1. Cd2Hg2STe3 [R3m]: revPBE0+SOC calculated lowest direct bandgap 0.357 eV
2. Al5GaTe6 [Cm]: rVV10 electron effective mass m* 0.20 m_0
3. Al2PAs [P3m1]: DFT-HSE06 cell volume per atom 22 Å³ per atom
4. La2TeSeF2 [Amm2]: PET-MAD-S 1.6 (machine-learned potential) cell volume per atom 23 Å³ per atom
5. Mg2Hg4Se5S [Cm]: DFT-HSE06 highest Γ-point phonon frequency of the simulation cell 325.1 1/cm, E_mix (ref. MgHg2S3 and MgHg2Se3, both Imm2) -2.829 meV atom⁻¹
6. Zr4S2Se5Te [P3m1]: rVV10 (remark: without LO-TO splitting) highest phonon wavenumber at q = 0 (without LO–TO splitting) 293 1/cm
7. Zr3S3SeTe2 [Cm]: HSE06+D3(BJ) calculated lowest direct bandgap 0.988 eV
8. In3Ga4NAs6 [Cm]: DFT-PBEsol B0 69 GPa
9. YAgGe [P63mc]: DFT-PBEsol density of states within about 0.2 eV of the Fermi energy 0.154 states/eV per atom
10. PtAu5 [C2/m]: PET-MAD-S 1.6 (machine-learned potential) (remark: without LO-TO splitting) highest phonon wavenumber at q = 0 (without LO–TO splitting) 148 1/cm
11. Cu2CdGeTe2Se2 [Fmm2]: PET-MAD-S 1.6 (machine-learned potential) B0 54 GPa
12. TiO2-II [Pbcn], -0.5% biaxial strain in the (001) plane: DFT (LDA) calculated bandgap energy 2.6 eV; vs lab value: TiO2 (Pbcn): optical gap = 3.18 eV (nanostructure, roughly, taken as an indirect gap, at an unstated temperature, by EELS and diffuse reflectance, on a nanocrystalline powder)
13. In3Ga2As4Sb [R3m], biaxially strained by +2% in the (0001) plane: DFT-PBEsol lowest zone-center optical phonon frequency (negative if imaginary) 28.36 1/cm
14. MgHfZrIn3 [I4/mmm]: optB86b-vdW (remark: doubtful: it includes the strain energy of another functional's geometry) E_mix (ref. MgHf2In3 and MgZr2In3, both P4/mmm) -0.390 meV atom⁻¹
15. HfZrSnTe6 [P312]: DFT (LDA) density of states within about 0.2 eV of the Fermi energy 0.594 states/eV per atom
16. ordered Si0.5Ge0.375Sn0.125 [P3m1]: DFT-PBEsol formation energy 0.1 eV per atom